{"formula": "ZnC6", "sg": "P6/mmm, #191", "xc": "GGA-PBEsol", "volume [Å³ per atom]": 15.2}
{"formula": "InAlO3", "sg": "R3m, #160", "xc": "r2SCAN meta-GGA", "volume [Å³ per atom]": 10.9}
{"formula": "Al5PAs4", "sg": "R3m, #160", "xc": "PET-MAD-S 1.6 (machine-learned potential)", "formation energy [eV per atom]": -0.63}
{"formula": "face-centered cubic aluminium", "case": "started as fcc", "measured": "volume = 16.41 Å³/atom (diffraction)", "xc": "DFT-LDA", "volume [Å³ per atom]": 15.8}
{"formula": "Fe6Au13Al7", "sg": "R-3", "xc": "GGA-PBE", "lattice constant a [Å]": 16.32, "lattice constant c [Å]": 5.410}
{"formula": "BaSrHfTiO6", "sg": "Pmmm, #47", "case": "+2% biaxial strain in the (100) plane", "xc": "PET-OMAD-S (machine-learned potential)", "energy relative to the unstrained cell [meV/atom]": 11.22, "mean in-plane stress, positive in tension [GPa]": 6.608}
{"formula": "Mg3ZnS2Se2", "sg": "I4/mmm, #139", "case": "+2.25% uniaxial strain along [100], other dimensions held", "xc": "GGA-PBE", "remark": "doubtful: the gap is so narrow that the bands may be inverted", "electron effective mass [electron masses]": 0.25}
{"formula": "K2Mn2O3F2", "sg": "C2/m", "xc": "r2SCAN meta-GGA", "largest spin moment on one atom [μB]": 3.770}
{"formula": "TiVO4", "sg": "Cmmm, #65", "case": "-0.5% uniaxial strain along [001]", "xc": "PET-OMat-S (machine-learned potential)", "volume [Å³ per atom]": 10.5}
{"formula": "Sc2InAlN4", "sg": "Cmmm, #65", "case": "+2% uniaxial strain along [100]", "xc": "LAK", "volume [Å³ per atom]": 11.3}
{"formula": "Ta2O5", "sg": "Cmmm", "case": "+2.25% biaxial strain in the (001) plane", "measured": "unstrained Ta2O5 (Pmmm): volume = 12.73 Å³/atom (diffraction)", "xc": "GGA-PBE", "volume [Å³ per atom]": 14.8}
{"formula": "Li5PO", "sg": "F-43m, #216", "xc": "PBE+D3", "hole mass (harmonic mean over directions) [m_e]": 0.338}
{"formula": "Ag2Bi", "sg": "P6/mmm", "xc": "MACE-MPA-0 (machine-learned potential)", "remark": "without LO-TO splitting", "highest zone-center phonon [cm⁻¹]": 132}
{"formula": "CoSb6Te2", "sg": "P-62m", "xc": "DFT-LDA", "formation energy [eV per atom]": 0.13}
{"formula": "Sn6SSe2Te3", "sg": "C2/m, #12", "case": "on the lattice of Ge6SSe2Te3", "xc": "GGA-PBE", "mean distance to the nearest neighbour [Å]": 2.832, "mean distance from the Sn site to its 6 nearest neighbours [Å]": 2.903}
{"formula": "CoNi3Si4", "sg": "Pm, #6", "case": "on the lattice of PtNi3Si4", "xc": "GGA-PBE", "mean distance to the nearest neighbour [Å]": 2.320, "mean distance from the Co site to its 10 nearest neighbours [Å]": 2.528}
{"formula": "Cu4In3GaO8", "sg": "P-3m1, #164", "case": "-0.75% biaxial strain in the (0001) plane", "xc": "GGA-PBEsol", "lattice constant a [Å]": 3.201, "lattice constant c [Å]": 23.20, "density [g/cm³]": 6.424, "mean distance to the nearest neighbour [Å]": 1.907, "shortest distance from Cu to its first shell of neighbours [Å]": 1.830, "longest distance from Cu to its first shell of neighbours [Å]": 1.831}
{"formula": "Sr2BiNbO6", "sg": "Pmm2, #25", "case": "at 8 GPa", "xc": "GGA-PBEsol", "remark": "doubtful", "electron effective mass [electron masses]": 1.36}
{"formula": "LiOH", "sg": "P4/nmm", "case": "+1% biaxial strain in the (001) plane", "xc": "r2SCAN+D4", "calculated band gap [eV]": 4.87}
{"formula": "Mg2GeSiN4", "sg": "Pc, #7", "case": "+3.6% uniaxial strain along [100], other dimensions held", "xc": "GGA-PBEsol", "electron effective mass [electron masses]": 0.29}
{"formula": "AuCd", "sg": "Pm-3m, #221", "case": "on the lattice of AuZn", "xc": "GGA-PBEsol", "remark": "doubtful", "mean Fermi velocity [10⁵ m/s]": 15.92}
{"formula": "LaPbAlNbO6", "sg": "F-43m, #216", "case": "-1.5% biaxial strain in the (001) plane", "xc": "GGA-PBE", "calculated band gap [eV]": 0.00}
{"formula": "CuZrN2", "sg": "R-3m, #166", "xc": "GGA-PBE", "volume [Å³ per atom]": 11.2}
{"formula": "Co2Ni3Si10", "sg": "Immm, #71", "case": "+3% uniaxial strain along [100]", "xc": "r2SCAN meta-GGA", "calculated band gap [eV]": 0.00}
{"formula": "Cr2HfCN2", "sg": "P3m1, #156", "xc": "GGA-PBE", "density of states within about 0.4 eV of the Fermi level [states/eV per atom]": 0.594, "spin polarisation near the Fermi level [%]": 48.51, "largest spin moment on one atom [μB]": 2.533}
{"formula": "YBa2Cu3O7", "sg": "Pmmm, #47", "case": "-3% biaxial strain in the (010) plane", "measured": "unstrained YBa2Cu3O7 (Pmmm): volume = 13.28 Å³/atom (diffraction)", "xc": "GGA-PBEsol", "volume [Å³ per atom]": 12.5}
{"formula": "SmB5P", "sg": "P4mm", "xc": "SevenNet-0 (machine-learned potential)", "remark": "without LO-TO splitting", "highest zone-center phonon [cm⁻¹]": 1272}
{"formula": "MnFePt6", "sg": "P4/mmm, #123", "xc": "WC", "density of states within about 0.2 eV of the Fermi level [states/eV per atom]": 0.843, "spin polarisation near the Fermi level [%]": 2.05, "largest spin moment on one atom [μB]": 3.753}
{"formula": "AuSn", "sg": "Pnma, #62", "measured": "AuSn (B8_1, P63/mmc): band gap = 0 eV (a metal, no gap)", "xc": "GGA-PBEsol", "calculated band gap [eV]": 0.00}
{"formula": "ZnGeCl6", "sg": "R-3", "case": "on the lattice of ZnSnCl6", "xc": "GGA-PBE", "mean distance to the nearest neighbour [Å]": 2.390, "mean distance from the Ge site to its 6 nearest neighbours [Å]": 2.368}
{"formula": "ZnSnO3", "sg": "P2/c", "case": "-2% biaxial strain in the (001) plane", "measured": "ZnSnO3 (phase not stated): band gap = 3.5 eV (1e+20 carriers per cm³)", "xc": "r2SCAN meta-GGA", "remark": "doubtful: the gap is so narrow that the bands may be crossed or inverted", "calculated band gap [eV]": 0.11}
{"formula": "Bi2Sb2SeTe5", "sg": "R3m, #160", "case": "-2.25% biaxial strain in the (0001) plane", "xc": "PBE+D3(BJ)", "energy relative to the unstrained cell [meV/atom]": 7.384, "mean in-plane stress, positive in tension [GPa]": -1.698}